First-principles data

MnCaCl₄ in No. 88 | r2SCAN+U | calculated least direct gap: 4.96 eV
Li2C2O4 in P21/c | HSE | calculated least direct gap: 5.30 eV | density: 2.22 g/cm³ | energy above competing phases: 82 meV/atom
NaPO3 in C2 | HSE | calculated least direct gap: 7.30 eV | density: 2.51 g/cm³ [measured: NaPO3 (amorphous): density 2.37 g/cm³ (melt-derived metaphosphate glass)]
CeNa₆O₅ in No. 107 | HSE | calculated least direct gap: 4.14 eV
Cd₄NaAs₃ in No. 166 | HSE | calculated least direct gap: 0.05 eV | density: 5.84 g/cm³
Nb4O5I10 in P2 | HSE06+D3 | calculated least direct gap: 1.44 eV | calculated band gap with spin-orbit coupling: 1.33 eV | density: 5.17 g/cm³ | energy above competing phases: 37 meV/atom
Tl2Ag2HfSe4 in C2/m | HSE | calculated least direct gap: 1.22 eV
Cs2Co2O5 in R-3m | r2SCAN+U | calculated least direct gap: 1.78 eV
AgBe2BS4 in I-42m | HSEsol | calculated least direct gap: 3.42 eV | density: 3.68 g/cm³
Bi₂Pb₂S₅ in No. 164 | r2SCAN+rVV10 | calculated least direct gap: 1.04 eV
MnCa₂I₆ in No. 148 | r2SCAN+rVV10 | calculated least direct gap: 3.03 eV
DyKS₂ in No. 166 | HSE (remark: 4f levels left out) | calculated least direct gap: 3.89 eV
SiO₂ (silica) in No. 46 | r²SCAN | calculated least direct gap: 6.69 eV [measured: SiO2 (P42/mnm): optical gap 8.75 eV (single crystal, 290 K, optical absorption threshold)]
AuLiGeO₄ in No. 74 | HSE | calculated least direct gap: 3.11 eV
MnGaSiN3 in Cc | r²SCAN | calculated least direct gap: 2.06 eV
AuCsCl₂ in No. 140 | HSE | calculated least direct gap: 4.96 eV
NaCrS2 in Fd-3m | r²SCAN | calculated least direct gap: 1.78 eV
Li₂MgGeO₄ (lithium magnesium germanate) in No. 74 | HSE | calculated least direct gap: 5.37 eV [measured: Li2MgGeO4 (orthorhombic Pmn2_1, Pmn21): band gap 5.47 eV (powder, 300 K, diffuse reflectance spectroscopy)]
TaRb₂Br₆Cl in No. 227 | HSE | calculated least direct gap: 3.02 eV
VTlK₂S₄ in No. 121 | HSE | calculated least direct gap: 2.66 eV
Ba4TiSiO8 in F222 | r²SCAN | calculated least direct gap: 3.28 eV
NaLi5B2N4 in P2/c | r²SCAN | calculated least direct gap: 3.47 eV
AgCSO₃F₃ (silver triflate) in No. 148 | r2SCAN+D4 | calculated least direct gap: 3.96 eV
zinc-blende GeSi in F-43m | HSE | calculated least direct gap: 2.55 eV